Simulation summary

- ZrVI6 (space group P-31m), at 8 GPa: r2SCAN+D3(BJ) (remark: not the ground state) lattice constant a 6.543 Å, lattice constant c 6.314 Å, density 6.409 g/cm³, mean distance to the nearest neighbour 2.751 Å, shortest distance from Zr to its first shell of neighbours 2.794 Å, longest distance from Zr to its first shell of neighbours 2.794 Å
- Cd1 O8 Sn3 Zn1 (space group Cm), +1.5% uniaxial strain along [010]: DFT-r2SCAN lattice constant a 10.23 Å, lattice constant b 6.328 Å, lattice constant c 5.384 Å, density 6.447 g/cm³, mean distance to the nearest neighbour 2.050 Å, shortest distance from Sn to its first shell of neighbours 2.020 Å
- Hf1 S3 Te1 Zr1 (space group P3m1), +0.75% biaxial strain in the (0001) plane: r2SCAN+D3(BJ) lattice constant a 3.754 Å, lattice constant c 12.18 Å, density 5.511 g/cm³, mean distance to the nearest neighbour 2.614 Å, shortest distance from S to its first shell of neighbours 2.528 Å, longest distance from S to its first shell of neighbours 2.585 Å
- wurtz-stannite Ag$_{2}$CdSiS$_{4}$, +1.6% biaxial strain in the (010) plane: DFT-HSE06 lattice constant a 7.818 Å, lattice constant b 6.956 Å, lattice constant c 6.718 Å, density 4.404 g/cm³, mean distance to the nearest neighbour 2.293 Å, shortest distance from Ag to its first shell of neighbours 2.556 Å [experiment: Ag2CdSiS4 (Pmn21): a = 7.957 Å (single crystal, 294 K, single-crystal X-ray diffraction, on the paper's own axes)]
- B19 VPt (space group Pmma): DFT-r2SCAN lattice constant a 4.376 Å, lattice constant b 2.681 Å, lattice constant c 4.778 Å, density 14.57 g/cm³, mean distance to the nearest neighbour 2.664 Å, shortest distance from Pt to its first shell of neighbours 2.664 Å [experiment: a = 4.42 Å (on the paper's own axes)]
- Al2 Hf1 Ti3 (space group P-3m1): DFT-PBEsol lattice constant a 4.574 Å, lattice constant c 5.593 Å, density 6.162 g/cm³, mean distance to the nearest neighbour 2.693 Å
- TiO (space group P-62m): DFT-r2SCAN lattice constant a 4.978 Å, lattice constant c 2.868 Å, density 5.170 g/cm³, mean distance to the nearest neighbour 2.008 Å [experiment: a = 4.994, c = 2.877 Å (single crystal, X-ray diffraction); TiO (cubic, Fm-3m): density = 4.93 g/cm³]
- Cd2 S1 Se4 Zn3 (space group R3m), -3% biaxial strain in the (11-20) plane: DFT-HSE06 lattice constant a 4.050 Å, lattice constant c 49.12 Å, density 5.340 g/cm³, mean distance to the nearest neighbour 2.433 Å, shortest distance from S to its first shell of neighbours 2.312 Å, longest distance from S to its first shell of neighbours 2.513 Å